crystal, symmetry, system, method, remark, average volume per atom [Å³/atom], observed
GeSi3, P3m1, -, PET-OMAD-S (machine-learned potential), -, 20.6, -
monoclinic Hf5C2N3, C2/m, -4.5% equibiaxial strain in (001), MACE-MPA-0 (machine-learned potential), -, 11.2, -
trigonal TaW3Mo2N6, P3m1, -1.6% equibiaxial strain in (0001), PBEsol, -, 9.9, -
rhombohedral CdHg4SeTe4, R-3m, -, LDA, -, 25.8, -
GeSn5, P3m1, -1.5% uniaxial strain along [0001], GFN1-xTB (tight binding), -, 32.1, -
rhombohedral NaLiBi2O6, R3, -, PBEsol, -, 12.6, -
tetragonal Fe5B2Si, I4/mcm, -2.4% equibiaxial strain in (001), PBE, -, 9.5, -
orthorhombic strontium magnesium fluoride, Cmc2_1, +1% equibiaxial strain in (001), CHGNet 0.3.0 (machine-learned potential), -, 14.1, "unstrained SrMgF4 (P21): volume = 13.20 Å³/atom (150 K, diffraction)"
hexagonal tungsten mononitride, P6_3mc, -2.4% equibiaxial strain in (0001), PBE, -, 11.5, unstrained WN (P-6m2): volume = 10.23 Å³/atom (diffraction)
Ge2SbInS5, P3m1, -, r2SCAN+rVV10, -, 22.1, -
tetragonal TiTaNbC3, I4mm, -0.8% equibiaxial strain in (001), LDA, -, 10.4, -
VMn2, P-3m1, -, PET-OMat-S (machine-learned potential), -, 11.7, -
monoclinic In2Ga3AlN6, Pm, -, PET-OMat-S (machine-learned potential), -, 13.0, -
marcasite-type FeSe2, Pnnm, +1.5% uniaxial strain along [001], MACE-MPA-0 (machine-learned potential), -, 16.5, "unstrained FeSe2 (Pnnm): volume = 16.52 Å³/atom (198 K, diffraction)"
LiBiO3, R-3c, -, revTPSS, -, 12.2, -
Ta3Ir2Co6Al, Cm, at 12 GPa, PBEsol, -, 12.4, -
tetragonal PdPb2, I4/mcm, pressure: 0.5 GPa, PBE, -, 24.9, PdPb2 (I4/mcm) at ambient pressure: volume = 22.95 Å³/atom (diffraction)
L10 AuAg, P4/mmm, -0.5% biaxial strain in the (100) plane, EAM (force field), -, 16.7, -
tetragonal Sr2TiSnO6, I4/m, -, AM05, -, 12.6, -
hexagonal Ti3ReS8, P-6m2, pressure: 0.5 GPa, GFN1-xTB (tight binding), doubtful: it relaxed to a cell whose proportions differ from the given one's by over 8%, 16.8, -
Pb2ZrSnO6, Amm2, -, MACE-MPA-0+D3(BJ) (machine-learned potential), -, 14.4, -
trigonal Sn3CGe2, P3m1, -, PBE, -, 25.3, -
triclinic Mg4SnGeSi2N8, P1, uniaxial strain ∥ [100]: +1.5%, PET-OMAD-S (machine-learned potential), -, 11.8, -
trigonal In4TeSeS2, P3m1, -, r2SCAN+D3(BJ)+SOC, -, 29.4, -
tetragonal Ca2BiVO6, I4/m, -, PBE, -, 13.4, -
trigonal W2Mo2Se7Te, P3m1, -, GFN1-xTB (tight binding), -, 19.2, -
V2AlC MAX phase, P63/mmc, -, BLYP, -, 12.5, -
trigonal Mg2GeCo3O6, P3m1, -, PBE, -, 10.1, -
tetragonal PTO, -, -2.4% equibiaxial strain in (110), r2SCAN, -, 12.8, "unstrained PbTiO3 (P4mm): volume = 12.67 Å³/atom (158 K, diffraction)"
rhombohedral zinc silicon nitride, R-3m, -3% equibiaxial strain in (0001), PBE, -, 8.4, -
CdZnIn4O8, F-43m, at 20 GPa, PET-MAD-S 1.6 (machine-learned potential), -, 12.0, -
VP2, P6/mmm, -, PBEsol, -, 12.6, -